Computed values

formula; symmetry; system; experiment; functional; remark; result
orthorhombic LaGaO3; -; -; -; r2SCAN; -; single-crystal elastic constant C66 99.1 GPa
tetragonal Ru2Ge3; -; -; a = 5.709 Å (tetragonal Ru2Si3 type, x-ray diffraction); revPBE; -; "cell length a 5.803 Å; unit-cell parameter c 9.391 Å"
KEuPSe4; P21/m; -; -; vdW-DF3-opt2; -; net magnetic moment μ 0.99 μB/atom
Ru2Si3; Pbcn; -; volume 13.45 Å³/atom (diffraction); HSE06+D3; -; V/N 13.1 Å^3/atom
berthierite (FeSb2S4); Pnma; -; formation enthalpy -256.2 kJ/mol (298.15 K, critical compilation of equilibrium and calorimetric data); HSEsol; -; formation energy from the elements -0.42 eV/atom
cubic KTaO3; -; -; volume 12.69 Å³/atom (298 K, diffraction); LDA; -; V/N 12.3 Å^3/atom
BaY2ZnO5; Pnma; -; -; revPBE+D3; -; optical permittivity ε_opt 4.52
hauerite (MnS2); Pa-3; -; -; PBE; -; "isotropic shear modulus 36.8 GPa; tensile modulus (isotropic) 87.1 GPa; polycrystalline Poisson's ratio ν 0.185; single-crystal elastic constant C11 98.7 GPa; single-crystal elastic constant C12 19.7 GPa; single-crystal elastic constant C13 19.7 GPa"
Sr2AlNbO6; Fm-3m; -; -; HSE06; -; optical permittivity ε_opt 4.03
CsErZnTe3; Cmcm; -; -; AM05; -; formation energy from the elements -1.06 eV/atom
Tl4Nb2S11; P-1; geometry from r2SCAN plus rVV10 nonlocal correlation; -; an optimally tuned hybrid with spin-orbit coupling; -; calculated minimum vertical gap between the valence and conduction bands 2.03 eV
CoPS3; C2/m; -; -; PBE; -; formation energy from the elements -0.24 eV/atom
hexagonal graphite (C); -; -; volume 8.82 Å³/atom (diffraction); PBE0; it relaxed far from the starting structure; V/N 10.8 Å^3/atom
BaLa2ZnO5; I4/mcm; -; -; B3LYP; -; formation energy from the elements -3.05 eV/atom
Sc5Pb3; P63/mcm; -; -; RPBE; -; net magnetic moment μ 0.00 μB/atom
rock salt MgS; Fm-3m; -; bulk modulus 78.9 GPa; HSEsol; -; incompressibility 82 GPa